Computed values

Compound	Space group	Case	Functional	Remark	Result	measured
CdTaO3	Pm-3m	on the lattice of HgTaO3	vdW-DF	without LO-TO splitting	highest optical phonon frequency at Γ 494 cm^-1	-
YCd4SbO4	P4/mmm, #123	at 5 GPa	r²SCAN	-	calculated bandgap energy 0.49 eV	-
In3GaAl2N6 (indium gallium aluminum nitride)	Cm, #8	-2.4% biaxial strain in the (001) plane	rev-vdW-DF2	-	average electron effective mass 0.15 m_e	-
Al3V3N8 (aluminum vanadium nitride)	P-6, #174	+0.8% uniaxial strain along [1-100]	GGA-PBE	doubtful	DOS near EF (about ±0.4 eV) 0.164 states/eV per atom	-
GeSnO3	Pm-3m, #221	-	PET-MAD-S 1.6 (machine-learned potential)	-	K0 180 GPa	-
TiVO4	P-421m	+1.5% biaxial strain in the (001) plane	CHGNet 0.3.0 (machine-learned potential)	-	average volume per atom 10.6 Å³/atom	-
Pt4GeSi3	Pm	-	DFT-LDA	-	mass per unit volume 12.99 g/cc; mean distance to the closest neighbouring atom 2.414 Å; cell length a 5.599 Å; unit-cell edge length b 3.610 Å; c lattice constant 5.925 Å; β (conventional cell) 90.18 deg	-
SnSi3CGe3	Pmm2, #25	-	GGA-PBEsol	-	heat of formation 0.19 eV atom⁻¹	-
cubic BaSnO3	Pm-3m	-	CHGNet 0.3.0 (machine-learned potential)	without LO-TO splitting	highest optical phonon frequency at Γ 512 cm^-1	highest zone-centre phonon 723 cm⁻¹ (cubic perovskite, single crystal, LO3 mode, flux-grown, far-IR spectroscopy)
SnWO5 (tin tungsten oxide)	I4mm, #107	-	r²SCAN	-	average volume per atom 18.6 Å³/atom	-
33R-SiC	R3m, #160	+1.5% uniaxial strain along [11-20]	GGA-PBEsol	-	average volume per atom 10.5 Å³/atom	unstrained SiC (P3m1): volume 10.34 Å³/atom (diffraction)
ZrSn2STe4Se	-	sheet	revPBE	doubtful: it includes the strain energy of another functional's geometry	heat of formation -0.44 eV atom⁻¹	-
ordered Si0.5Ge0.5	P-3m1, #164	+1.5% biaxial strain in the (0001) plane	GFN1-xTB (tight binding)	-	E(ε) − E(0) 5.195 meV/atom; average in-plane normal stress (+ tensile, − compressive) 2.334 GPa	-
GeSi2N4	R3m	at 8 GPa	TPSS	-	average electron effective mass 0.36 m_e	-
YScBN3	P3m1, #156	-	GGA-PBE	-	lowest optical phonon frequency at Γ (imaginary shown as negative) -516.6 cm^-1	-
WSSe	P-6m2, #187	-3% biaxial strain in the (0001) plane, other dimensions held	PBE+D3(BJ)	-	average electron effective mass 0.38 m_e	-